Task: estimate the PET-OMAD-S (machine-learned potential) result for Hf3TaC4 [P4/mmm].
Answer: volume 11.9 Å³/atom

Q: What does PET-OMAD-S (machine-learned potential) give for In₂AlP₃ [Imm2, No. 44]?
A: The volume is 23.6 Å³/atom.

Task: estimate the GFN1-xTB (tight binding) result for InAlPAs [P3m1, No. 156].
Answer: volume 23.6 Å³/atom

Task: estimate the GFN1-xTB (tight binding) result for MgCdGa₄O₈ [F4̄3m, No. 216].
Answer: volume 11.6 Å³/atom

Task: estimate the PET-OMat-S (machine-learned potential) result for Hf₂CSi [Pmn2₁, No. 31].
Answer: volume 16.2 Å³/atom

Q: What does PBE give for SnGe [F4̄3m, No. 216]?
A: The volume is 30.0 Å³/atom.

Task: estimate the PBEsol result for HfZrN₂O [Cm, No. 8].
Answer: volume 11.8 Å³/atom

Task: estimate the MACE-MPA-0+D3(BJ) (machine-learned potential) result for In₂NP [P3m1, No. 156].
Answer: volume 20.0 Å³/atom

Task: estimate the WC result for SrSnPb₂ [P4/mmm, No. 123].
Answer: volume 30.0 Å³/atom

Q: What does PBE+D3(BJ) give for NaAg₃Li₄S₄ [P4̄3m, No. 215]?
A: The volume is 17.4 Å³/atom.

Q: What does PBEsol+D3(BJ) give for alpha-gallium oxide?
A: The volume is 9.7 Å³/atom.
When Ga2O3 (C2/m) is measured, the volume is 10.44 Å³/atom (273 K, diffraction).

Q: What does MACE-MPA-0 (machine-learned potential) give for Ta₃Mo [P4/mmm, No. 123]?
A: The volume is 17.5 Å³/atom.

Task: estimate the PW91 result for Hf2Ni2PbSi [P-4m2].
Answer: volume 18.0 Å³/atom

Task: estimate the PBE result for lanthanum nickel borocarbide [I4/mmm, No. 139].
Answer: volume 11.8 Å³/atom

Q: What does PBEsol give for In [Im-3m]?
A: The volume is 25.9 Å³/atom.
When In (I4/mmm) is measured, the volume is 25.49 Å³/atom (diffraction).

Task: estimate the PBEsol result for L10 FeNi [P4/mmm, No. 123].
Answer: volume 10.8 Å³/atom
In experiments on it, the volume is 11.49 Å³/atom (diffraction).

Task: estimate the LDA result for Rb2ClF [P4/mmm].
Answer: volume 27.6 Å³/atom

Task: estimate the PBE result for CdHgTe₂ [P4̄m2, No. 115].
Answer: volume 36.6 Å³/atom

Task: estimate the PET-OMat-S+D3(BJ) (machine-learned potential) result for CsRbScTlCl6 [F-43m].
Answer: volume 33.3 Å³/atom

Task: estimate the PBEsol result for NaCaHSiO4 [P21].
Answer: volume 11.6 Å³/atom
When NaCaHSiO4 (P21) is measured, the volume is 11.62 Å³/atom (diffraction).

Task: estimate the PBEsol result for SnGe₃Te₄ [Cm, No. 8].
Answer: volume 27.2 Å³/atom

Task: estimate the PBE result for HfSiSn₂O₈ [Immm, No. 71].
Answer: volume 11.5 Å³/atom

Q: What does PBEsol give for HfPtSi [Pnma, No. 62]?
A: The volume is 15.8 Å³/atom.
As measured, it has a volume of 15.91 Å³/atom (diffraction).

Task: estimate the PBEsol result for SnSi2Ge3 [P3m1].
Answer: volume 23.7 Å³/atom

Task: estimate the PBE result for orthorhombic nickel germanide.
Answer: volume 13.7 Å³/atom
When it is measured, the volume is 13.40 Å³/atom (diffraction).

Q: What does PBE+D4 give for SrZnAlSi₂ [P3m1, No. 156]?
A: The volume is 21.9 Å³/atom.

Task: estimate the r²SCAN result for vacancy-ordered double perovskite cesium zirconium iodide.
Answer: volume 45.9 Å³/atom

Task: estimate the r²SCAN result for B2 ScAl [Pm-3m].
Answer: volume 19.1 Å³/atom

Q: What does PBEsol give for Pb₂SeS [P4/mmm, No. 123]?
A: The volume is 28.4 Å³/atom.

Task: estimate the r²SCAN result for B1 indium monoselenide.
Answer: volume 25.1 Å³/atom

Q: What does r²SCAN give for TaHf₂NbSi₄ [Pmmm, No. 47]?
A: The volume is 16.4 Å³/atom.

Q: What does PET-OMat-S (machine-learned potential) give for Mn₂FeGe [Ama2, No. 40]?
A: The volume is 12.1 Å³/atom.